{"formula": "AlGaNAs", "sg": "Cm, monoclinic", "xc": "PBEsol+D3(BJ)", "remark": "doubtful: it includes the strain energy of another functional's geometry", "E_f [eV per atom]": -0.3}
{"formula": "ordered Sn0.5Ge0.5Se", "sg": "Pmc21, orthorhombic", "case": "uniaxially strained by -4.5% along [100]", "xc": "rVV10", "mean atomic volume [A^3/atom]": 27}
{"formula": "rutile CoF2", "experimental value": "Debye temperature 428 K (from elastic constants)", "xc": "DFT-PBEsol", "elastic-constant Debye temperature TD [K]": 324.2}
{"formula": "CsGeFI2", "sg": "Pm, monoclinic", "xc": "vdW-DF-cx", "directional harmonic mean hole mass ⟨1/mh*⟩⁻¹ [m_0]": 0.238}
{"formula": "MgCo2O4", "sg": "Pmmn, orthorhombic", "xc": "r2SCAN+rVV10", "calculated VBM–CBM gap [eV]": 1.4}
{"formula": "W2Cr5N7", "sg": "P-6m2", "xc": "DFT-r2SCAN", "mass density [g/cm^3]": 9.827, "mean nearest-neighbor separation [Å]": 2.064, "length of lattice vector a [Å]": 2.759, "c [Å]": 18.60, "⟨d⟩ from the Cr site to its 6 NNs [Å]": 2.055}
{"formula": "Ni2Sn", "sg": "P63/mmc, hexagonal", "xc": "DFT-r2SCAN", "mass density [g/cm^3]": 9.589, "mean nearest-neighbor separation [Å]": 2.507, "length of lattice vector a [Å]": 4.249, "c [Å]": 5.229, "⟨d⟩ from the Sn site to its 11 NNs [Å]": 2.661}
{"formula": "Hf2CoNi3Si4", "sg": "C222, orthorhombic", "xc": "SevenNet-l3i5 (machine-learned potential)", "lowest zone-center optical phonon frequency (negative if imaginary) [cm-1]": 48.61}
{"formula": "InScN2", "sg": "Cm", "xc": "DFT-PBEsol", "⟨d⟩ from the Sc site to its 4 NNs [Å]": 2.094}
{"formula": "GaAlN2", "sg": "Pm", "xc": "SevenNet-0+D3(BJ) (machine-learned potential)", "E_f [eV per atom]": -1.1}
{"formula": "alpha-Sn", "case": "(001) biaxial strain, ε = +1.5%", "xc": "DFT-PBEsol", "DOS near EF (about ±0.2 eV) [states/eV per atom]": 0.083, "strain energy [meV/atom]": 2.718, "average in-plane stress (tensile positive) [GPa]": 0.831}
{"formula": "CsRbCu2Hf2N4", "sg": "I-42m, tetragonal", "case": "(001) biaxial strain, ε = +1%", "xc": "optB88-vdW", "strain energy [meV/atom]": 2.547, "average in-plane stress (tensile positive) [GPa]": 2.108}